With r2SCAN, we obtain for CsCl-type BeNi (remark: the magnetic order is undecided) a magnetic moment per atom of 0.04 Bohr magnetons per atom.
Calculations on cubic F6MnSi (space group Fm-3m, #225) with r2SCAN yield a formation energy from the elements of -3.23 eV atom⁻¹.
Calculations on NiCN2 (space group R-3m) with r2SCAN+rVV10 yield a formation energy from the elements of 0.01 eV atom⁻¹.
Calculations on hexagonal AlAuTi (space group P6_3/mmc, #194) (NSP calculation) with r2SCAN yield an incompressibility of 144 GPa.
With r2SCAN, we obtain for DyTmCO (space group R3m) a formation energy from the elements of -2.02 eV atom⁻¹.
With PBE, we obtain for orthorhombic O4SZn (space group C222_1, #20) a mean atomic volume of 15.4 Å^3/atom. In the lab, O4SZn (Pnma) shows a volume of 11.48 Å³/atom (diffraction).
With r2SCAN, we obtain for orthorhombic Pb2Pd3Te (space group Cmcm, #63) a theoretical band-gap energy of 0.00 eV.
With PBE, we obtain for Nb3Si (space group I-4) a formation energy from the elements of -0.41 eV atom⁻¹.
With r2SCAN, we obtain for cubic F6LuNaTl2 (space group Fm-3m, #225) a mass density of 7.17 g/cc, a formation energy with respect to competing phases of 15 meV atom⁻¹ and an atomisation energy per atom of 4.59 eV atom⁻¹.
With r2SCAN+rVV10, we obtain for orthorhombic CsFr2Te2 (space group Pnma, #62) a formation energy from the elements of -1.12 eV atom⁻¹.
Calculations on cubic RhTeY (space group F-43m, #216) with r2SCAN, on the structure from r2SCAN, of the electrons alone, at long wavelengths yield a n_r2SCAN of 3.869 and a r²SCAN-calculated refractive index anisotropy Δn of 0.000.
With r2SCAN, we obtain for ThCo2Ni3 (space group P6/mmm) a maximum local magnetic moment of 1.66 Bohr magnetons, a saturation magnetic polarisation J_s of 0.00 T, an abs(P(E_F)) of 0.0 % and an energy change from FM to the most stable non-FM ordering of -5 meV per magnetic atom.
Calculations on orthorhombic B2Be3N2O3 (space group Pmn2_1, #31) with PBE yield a formation energy from the elements of -2.04 eV atom⁻¹.
Calculations on tetragonal CrCs2P2 (space group P4_2/m, #84) with r2SCAN+rVV10 yield a formation energy from the elements of -0.44 eV atom⁻¹.
With r2SCAN+rVV10, we obtain for hexagonal Te2TlY (space group P6_3/mmc, #194) a mass density of 6.63 g/cc, a formation energy with respect to competing phases of 7 meV atom⁻¹ and an atomisation energy per atom of 4.15 eV atom⁻¹. When Te2TlY (monoclinic) is measured, the density is 6.7 g/cm³ (X-ray density).
Calculations on rhombohedral InNaSe2 (space group R-3m, #166) with r2SCAN+rVV10 yield a formation energy from the elements of -1.02 eV atom⁻¹.
Calculations on tetragonal MgO4Pt2 (space group I4_1, #80) with r2SCAN yield a mass density of 9.98 g/cc, a formation energy with respect to competing phases of 75 meV atom⁻¹ and an atomisation energy per atom of 4.73 eV atom⁻¹.
With r2SCAN+D4, we obtain for monoclinic AlI7Te (space group Pc, #7) a formation energy from the elements of -0.41 eV atom⁻¹.
Calculations on vivianite (Fe3(PO4)2·8H2O) with r2SCAN+U+rVV10 yield a formation energy from the elements of -1.47 eV atom⁻¹.
Calculations on tetragonal In3Rb2 (space group I4/mmm, #139) with r2SCAN yield a mass density of 4.49 g/cc, a formation energy with respect to competing phases of -11 meV atom⁻¹ and an atomisation energy per atom of 2.01 eV atom⁻¹.
With r2SCAN, we obtain for tetragonal AlCoSi (space group I4/mmm, #139) a mass density of 4.62 g/cc, a formation energy with respect to competing phases of 114 meV atom⁻¹, an atomisation energy per atom of 4.65 eV atom⁻¹ and a D(E_F) of 0.42 per eV per atom.
With r2SCAN+rVV10, we obtain for tetragonal B3Na2 (space group I4/mmm, #139) a formation energy from the elements of 0.07 eV atom⁻¹.
With optB86b-vdW, we obtain for hexagonal O2Pt (space group P6_3mc, #186) a magnetic moment per atom of 0.00 Bohr magnetons per atom.
With r2SCAN, we obtain for rhombohedral Ag2ITe2Y (space group R3m, #160) a magnetic moment per atom of 0.00 Bohr magnetons per atom.